Calculated properties

amorphous La2Si2O7, Zr on La's site
functional: hybrid DFT (HSE06)
remark: this method failed its lab check; a learned potential made the glass
σ[ε(0/-1)] over sites, level referenced to the VBM: 0.70 eV

Gd0.25Y0.75TaO4 (C2/c, no. 15), randomly mixed alloy
functional: DFT (r2SCAN)
enthalpy of mixing: 0.5 meV atom⁻¹
total spin moment per atom: 0.00 μB/atom

VSr2N3 (C2/c, no. 15), tungsten on the vanadium site, optimal growth conditions for forming the defect
functional: r2SCAN with HSE06 band edges
remark: further charges may be stable
formation energy E_f of the defect with charge 0 for a Fermi level at the top of the valence band: 0.61 eV

La4SbAs2 (Cmcm, no. 63)
functional: r2SCAN+rVV10
magnetic moment per atom: 0.00 μB/atom

hP12-WB2 (P63/mmc)
functional: DFT (r2SCAN)
orientation-averaged linear expansion coefficient α(300 K): 4.8 ppm/K
mean α_L (300–1000 K): 6.3 ppm/K
mean linear CTE at 300 K (full QHA): 4.9 ppm/K
Grüneisen parameter γ at 300 K: 1.59
rate of pressure rise with temperature at constant volume at 300 K: 4.7 MPa/K
relative volume increase due to zero-point motion: 0.71 % of volume
lab value: linear thermal expansion coefficient = 4.2 10⁻⁶/K (along c, 300 K, high-temperature X-ray powder diffraction)

AlGaN (Al content 68.75%)–InAlN (In content 18.75%) heterointerface, (0001) orientation, at the in-plane lattice constant of GaN
functional: HSE06+SOC
remark: this method failed a lab check: barrier for holes
VBO (Al0.6875Ga0.3125N − In0.1875Al0.8125N): 0.005 eV

La2Ir3AuAs4 (P-4m2)
functional: DFT (r2SCAN)
Au-site V_zz: -2.94 ×10²¹ V/m²
quadrupole asymmetry parameter for gold: 0.00

BaSbO4B (Pnma, no. 62), barium on the antimony site, optimal growth conditions for forming the defect
functional: r2SCAN with HSE06 band edges
formation energy with the Fermi level at midgap: 1.42 eV